Computed values

Q: What does PET-MAD-S 1.6 (machine-learned potential) give for monoclinic zirconium dioxide [P2₁/c] ((100) plane strained biaxially by +1.6%)?
A: The cell volume per atom is 12 Å³/atom.
Measurements on unstrained ZrO2 (P21/c) find a volume of 11.88 Å³/atom (diffraction).

Q: What does r²SCAN give for Ti5C2N3 [C2/m] (+0.5% biaxial strain in the (001) plane)?
A: The maximum distance from C to its first-shell neighbors is 2.149 Å and the strain perpendicular to the (001) plane is -0.238 %.

Q: What does r²SCAN give for Cl2 Li5 N1 [R3̄m] (+1.5% strain applied along the [11̄00] axis)?
A: The average transverse strain is -0.303 %.

Q: What does PET-OMAD-S (machine-learned potential) give for I1 P1 Zn2 [P6̄m2]?
A: The E_form is -0.1 eV/atom.

Task: estimate the PBEsol result for ordered Hg₀.₅Zn₀.₅S [R3m] ((112̄0) plane strained biaxially by -1.6%).
Answer: lattice parameter c 19.35 Å, mass per unit volume 6.268 g cm⁻³, nearest-neighbor distance averaged over all atoms 2.360 Å, shortest Zn–neighbor distance in the first coordination shell 2.292 Å, maximum distance from Zn to its first-shell neighbors 2.381 Å and strain perpendicular to the (112̄0) plane 1.661 %

Task: estimate the PBEsol result for a sheet of manganese iodide (MnI₂) (uniaxial strain ε_xx = -1%, x ∥ shortest lattice vector).
Answer: theoretical electronic band gap 1.1 eV

Task: estimate the CHGNet 0.3.0+D3(BJ) (machine-learned potential) result for NaCuO [I4/mmm] (+3% uniaxial strain along [100]).
Answer: cell volume per atom 15 Å³/atom
In the lab, unstrained NaCuO (I4/mmm) shows a volume of 15.27 Å³/atom (diffraction).

Task: estimate the MACE-MPA-0 (machine-learned potential) result for Ca2 Li1 O6 Re1 [Fm3̄m].
Answer: E_form -2.4 eV/atom

Task: estimate the SevenNet-l3i5 (machine-learned potential) result for ordered Hf₀.₅Zr₀.₅N [C2/m] (C2/m chemical order, 50% hetero-pairs).
Answer: cell volume per atom 12 Å³/atom

Q: What does MS2 give for Nb2 Ru5 Ta2 Ti1 [P4/mmm]?
A: The DOS within ~0.2 eV of E_F is 0.862 states/eV per atom.

Q: What does r²SCAN+rVV10 give for Co1 Ge4 Ni1 Pd2 [Pm] (under biaxial strain of -1.5% in the (001) plane, other dimensions fixed)?
A: The DOS within ~0.2 eV of E_F is 0.297 states/eV per atom.

Q: What does r²SCAN give for Hf3Al3C5 [P63/mmc] (+2% biaxial strain in the (0001) plane)?
A: The DOS within ~0.4 eV of E_F is 0.080 states/eV per atom, the elastic strain energy is 15.06 meV per atom and the mean biaxial stress (tension positive) is 9.799 GPa.

Q: What does PBEsol give for FeAlO3 [R32] (at 4 GPa)?
A: The net spin moment is 0.0 μB per atom.
When FeAlO3 (orthorhombic, Pna21) at ambient pressure is measured, the saturation moment per atom is 0.08 μB (powder, approximate, spontaneous magnetization per Fe).

Q: What does HSE06@PBE give for Ca1 Cd1 F4 [P4/nmm]?
A: The theoretical direct band gap is 4.900 eV.

Task: estimate the MACE-MPA-0 (machine-learned potential) result for C15 ZrV2 [Fd-3m] (-1.2% biaxial strain in the (001) plane).
Answer: elastic strain energy 1.589 meV per atom and mean biaxial stress (tension positive) -1.351 GPa

Q: What does MACE-MPA-0 (machine-learned potential) give for ZrTa3Nb4N8 [P3m1] (at 6 GPa)?
A: The cell volume per atom is 11 Å³/atom.

Q: What does PBE+D3 give for zinc-blende ZnS ((001) plane strained biaxially by +1.5%)?
A: The cell volume per atom is 20 Å³/atom.
Experiment gives unstrained ZnS (F-43m) a volume of 19.78 Å³/atom (diffraction).

Q: What does r²SCAN+rVV10 give for C1 N1 Ta1 Ti1 [R3m]?
A: The theoretical electronic band gap is 0.0 eV.

Task: estimate the PBE result for C2 Si1 Ti1 [P6₃mc].
Answer: theoretical direct band gap 1.232 eV

Task: estimate the PBEsol result for a sheet of Hf1 S4 V1 (uniaxial ΔL/L_0 = -0.8% along the in-plane direction orthogonal to a shortest lattice vector).
Answer: unit cell dimension a 3.395 Å, b 5.843 Å, nearest-neighbor distance averaged over all atoms 2.399 Å, z_max − z_min of the atomic positions 2.972 Å, shortest S–neighbor distance in the first coordination shell 2.379 Å and maximum distance from S to its first-shell neighbors 2.494 Å

Q: What does SCAN give for Cl2 Se3 [P2₁/c]?
A: The average electron effective mass is 0.90 m_e.

Q: What does vdW-DF give for wurtzite magnesia ((112̄0) plane strained biaxially by -1.5%) (remark: without LO-TO splitting)?
A: The maximum zone-center phonon frequency (no LO-TO splitting) is 519 cm⁻¹.
In the lab, unstrained MgO (rocksalt, Fm-3m) shows a highest zone-centre phonon of 401 cm⁻¹ (powder, IR absorption).

Task: estimate the PBE result for Pt2ZnAg [P4/mmm] (-2% biaxial strain in the (001) plane) (remark: without LO-TO splitting).
Answer: maximum zone-center phonon frequency (no LO-TO splitting) 211 cm⁻¹

Q: What does PBEsol give for Al3 As2 Ga2 P3 [R3m]?
A: The cell volume per atom is 21 Å³/atom.